Q: What does PBEsol give for Mg2Ge [P-62m]?
A: The DOS near EF (about ±0.2 eV) is 0.236 states/eV per atom, the Hill shear modulus is 33.59 GPa, the Young's modulus (Voigt–Reuss–Hill average) is 84.04 GPa, the energy difference ΔE with respect to the Fm-3m phase is 42.49 meV/atom, the Poisson's ratio (Hill) is 0.251 and the longitudinal wave speed cL in a polycrystal is 5.460 km/s.
In the lab, Mg2Ge (Fm-3m) shows a shear modulus of 46.9 GPa (single crystal, isotropic average of measured single-crystal elastic constants).

Q: What does HSE06 give for V2NbFe [Fm-3m]?
A: The DOS near EF (about ±0.2 eV) is 0.648 states/eV per atom, the mean Fermi speed is 4.446 10⁵ m/s, the Hill shear modulus is 60.37 GPa, the Young's modulus (Voigt–Reuss–Hill average) is 165.7 GPa, the second-order elastic constant C11 is 389.9 GPa and the second-order elastic constant C12 is 128.5 GPa.

Q: What does r2SCAN give for ordered Zr0.5Ti0.5PtCuIn [P-4m2, #115]?
A: The DOS near EF (about ±0.2 eV) is 0.393 states/eV per atom.

Task: estimate the HSE06 result for Fe1 Mg1 Pt2 [P4/mmm, #123].
Answer: DOS near EF (about ±0.2 eV) 0.232 states/eV per atom, degree of spin polarisation around EF -27.32 % and maximum spin magnetic moment on a single atom 3.699 Bohr magnetons

Q: What does r2SCAN give for Al1 Ga1 Ti1 [P-6m2, #187] (on the lattice of ScGaAl)?
A: The DOS near EF (about ±0.2 eV) is 0.651 states/eV per atom, the mean Fermi speed is 3.759 10⁵ m/s, the free-carrier plasma energy averaged over all directions is 3.920 eV, the ωp (basal plane) is 2.843 eV, the free-carrier plasma energy in the c direction is 5.470 eV and the orientation-averaged ρλ product is 13.64 10⁻¹⁶ Ω m².

Task: estimate the HSE06 result for Pt5 Re1 [Cmmm, #65].
Answer: DOS near EF (about ±0.2 eV) 0.777 states/eV per atom

Q: What does rev-vdW-DF2 give for NbRu2 [I4/mmm]?
A: The DOS near EF (about ±0.2 eV) is 0.847 states/eV per atom and the mean Fermi speed is 4.279 10⁵ m/s.

Task: estimate the HSE06 result for Au2 Nb1 [P6/mmm, #191] (at 8 GPa).
Answer: DOS near EF (about ±0.2 eV) 0.215 states/eV per atom and mean Fermi speed 7.812 10⁵ m/s

Q: What does rVV10 give for Hf1 Se6 Ta1 Ti1 [P3m1, #156]?
A: The DOS near EF (about ±0.2 eV) is 0.402 states/eV per atom, the Hill shear modulus is 24.54 GPa, the Young's modulus (Voigt–Reuss–Hill average) is 60.75 GPa, the second-order elastic constant C11 is 112.2 GPa, the second-order elastic constant C12 is 25.80 GPa and the second-order elastic constant C13 is 13.77 GPa.

Q: What does r2SCAN+SOC give for As2 Ba1 Ni2 [P-3m1, #164]?
A: The DOS near EF (about ±0.2 eV) is 0.581 states/eV per atom.

Q: What does r2SCAN-L give for Ge1 Se2 [R-3m, #166] (on the lattice of PtSe2)?
A: The DOS near EF (about ±0.2 eV) is 0.450 states/eV per atom and the mean Fermi speed is 4.295 10⁵ m/s.

Task: estimate the HSE06 result for C2 Mo1 V2 [R-3m, #166] (on the lattice of ZrV2C2).
Answer: DOS near EF (about ±0.2 eV) 0.605 states/eV per atom

Q: What does HSE12s give for layered LiMoO2 [R-3m] (at 6 GPa)?
A: The DOS near EF (about ±0.2 eV) is 0.183 states/eV per atom and the mean Fermi speed is 8.303 10⁵ m/s.

Q: What does r2SCAN+D3(BJ) give for Mo2 Ta1 Ti1 W4 [P-4m2, #115]?
A: The DOS near EF (about ±0.2 eV) is 0.547 states/eV per atom.

Task: estimate the PBEsol result for CrB-type YSi (+1.6% uniaxial strain along [100]).
Answer: DOS near EF (about ±0.2 eV) 0.519 states/eV per atom, mean Fermi speed 4.398 10⁵ m/s, strain energy per atom 2.324 meV/atom and uniaxial stress (+ tensile, − compressive) 2.247 GPa

Task: estimate the r2SCAN result for Pt1 Ta1 [Pmma, #51] (-1% uniaxial strain along [001]).
Answer: DOS near EF (about ±0.2 eV) 0.768 states/eV per atom, mean Fermi speed 4.071 10⁵ m/s, strain energy per atom 1.735 meV/atom and uniaxial stress (+ tensile, − compressive) -3.615 GPa

Task: estimate the AM05 result for Co1 Ni3 [I4/mmm, #139].
Answer: DOS near EF (about ±0.2 eV) 1.283 states/eV per atom, mean Fermi speed 2.535 10⁵ m/s, degree of spin polarisation around EF -75.10 % and maximum spin magnetic moment on a single atom 1.685 Bohr magnetons
In experiments on Co1 Ni3 (alloy, Fm-3m), the ordered moment is 1.9 μB (for Co, neutron diffuse scattering).

Q: What does r2SCAN give for Mo1 N1 [P6_3/mmc, #194] (+2.4% biaxial strain in the (11-20) plane, other dimensions held)?
A: The DOS near EF (about ±0.2 eV) is 0.380 states/eV per atom, the strain energy per atom is 31.24 meV/atom and the mean biaxial stress (tension positive) is 19.68 GPa.

Task: estimate the r2SCAN result for In2 Ni3 Sn1 [P6/mmm, #191].
Answer: DOS near EF (about ±0.2 eV) 0.522 states/eV per atom

Task: estimate the LDA result for Ir5 Pt3 [P4/mmm, #123].
Answer: DOS near EF (about ±0.2 eV) 1.284 states/eV per atom

Q: What does HSE06 give for As2 Hf1 La1 [R-3m, #166]?
A: The DOS near EF (about ±0.2 eV) is 0.336 states/eV per atom and the mean Fermi speed is 7.247 10⁵ m/s.

Task: estimate the r2SCAN result for CuNb2Sb3 [P-4m2] (-1.5% uniaxial strain along [001]).
Answer: DOS near EF (about ±0.2 eV) 0.520 states/eV per atom, strain energy per atom 2.526 meV/atom and uniaxial stress (+ tensile, − compressive) -2.897 GPa

Task: estimate the r2SCAN result for HfTiPdCu [P4mm].
Answer: DOS near EF (about ±0.2 eV) 0.526 states/eV per atom, mean Fermi speed 3.950 10⁵ m/s, free-carrier plasma energy averaged over all directions 4.133 eV, ωp (basal plane) 4.233 eV, free-carrier plasma energy in the c direction 3.927 eV and orientation-averaged ρλ product 13.01 10⁻¹⁶ Ω m²

Q: What does optB88-vdW give for Ag2 Al2 Cu3 [C2/m, #12] (-2% uniaxial strain along [001])?
A: The DOS near EF (about ±0.2 eV) is 0.262 states/eV per atom.

Q: What does LDA give for Pt3 S2 Se3 Te1 [Cm, #8] (-3% uniaxial strain along [010], other dimensions held)?
A: The DOS near EF (about ±0.2 eV) is 0.189 states/eV per atom.

Q: What does PBEsol give for Ca1 Ir1 La2 [R-3m, #166]?
A: The DOS near EF (about ±0.2 eV) is 1.046 states/eV per atom, the mean Fermi speed is 2.967 10⁵ m/s, the Hill shear modulus is 11.00 GPa, the Young's modulus (Voigt–Reuss–Hill average) is 28.49 GPa, the second-order elastic constant C11 is 54.03 GPa and the second-order elastic constant C12 is 20.05 GPa.

Q: What does TPSS give for Al1 Co1 Ir1 Nb1 [F-43m, #216]?
A: The DOS near EF (about ±0.2 eV) is 0.269 states/eV per atom, the mean Fermi speed is 2.081 10⁵ m/s, the degree of spin polarisation around EF is 88.86 % and the maximum spin magnetic moment on a single atom is 1.546 Bohr magnetons.

Q: What does BEEF-vdW give for Ag1 Cd1 [R-3m, #166]?
A: The DOS near EF (about ±0.2 eV) is 0.295 states/eV per atom.

Task: estimate the AM05 result for B11 TiAu [P4/nmm].
Answer: DOS near EF (about ±0.2 eV) 0.523 states/eV per atom and mean Fermi speed 3.964 10⁵ m/s

Q: What does HSE12s+SOC give for Ca1 Cd2 Y1 [Fm-3m, #225]?
A: The DOS near EF (about ±0.2 eV) is 0.508 states/eV per atom and the mean Fermi speed is 6.971 10⁵ m/s.

Task: estimate the r2SCAN result for Hf2 Nb3 Pt1 [R-3m, #166].
Answer: DOS near EF (about ±0.2 eV) 0.692 states/eV per atom

Q: What does PBEsol give for LaAuInGa2 [Imm2]?
A: The DOS near EF (about ±0.2 eV) is 0.286 states/eV per atom, the Hill shear modulus is 35.02 GPa, the Young's modulus (Voigt–Reuss–Hill average) is 92.25 GPa, the free-carrier plasma energy averaged over all directions is 3.899 eV, the orientation-averaged ρλ product is 23.43 10⁻¹⁶ Ω m² and the Poisson's ratio (Hill) is 0.317.